PET-OMat-S (machine-learned potential) run on tetragonal In4P2AsSb (space group I-42m, no. 121) finished: heat of formation = -0.2 eV atom⁻¹
PBE+D3(BJ) run on tetragonal CdHgBr2I2 (space group P-4m2, no. 115) finished: softest optical mode frequency at q = 0 (negative if unstable) = 10.54 cm^-1
PBE run on orthorhombic Ag5CuSn2 (space group Pmm2, no. 25), +1% uniaxial strain along [010] finished: density of states within about 0.2 eV of the Fermi energy = 0.286 states/eV per atom, strain energy = 0.290 meV/atom, σ (uniaxial, tension positive) = 0.601 GPa
PBEsol run on BaHfNi4Al6 (space group P6/mmm), -2.4% biaxial strain in the (0001) plane finished: density of states within about 0.4 eV of the Fermi energy = 0.542 states/eV per atom, strain energy = 12.45 meV/atom, average in-plane stress (σ_xx + σ_yy)/2 (tensile > 0) = -5.484 GPa
PBE+D3(BJ) run on chalcopyrite magnesium silicon nitride, -2.25% uniaxial strain along [110], other dimensions held finished: calculated energy band gap = 3.5 eV [experiment: unstrained MgSiN2 (Pna21): band gap 5.6 eV (X-ray emission and absorption)]
PBE run on HfZrO4 (space group P-4m2), at 3 GPa finished: mean atomic volume = 11 Å3/atom
r2SCAN+rVV10 run on Au2AgIn (space group Amm2) (remark: doubtful: it includes the strain energy of another functional's geometry) finished: heat of formation = -0.1 eV atom⁻¹
PET-MAD-S 1.6 (machine-learned potential) run on hexagonal TaSnS2 (space group P6_3/mmc, no. 194), -1% biaxial strain in the (0001) plane finished: mean atomic volume = 21 Å3/atom [experiment: unstrained TaSnS2 (P63/mmc): volume 20.49 Å³/atom (diffraction)]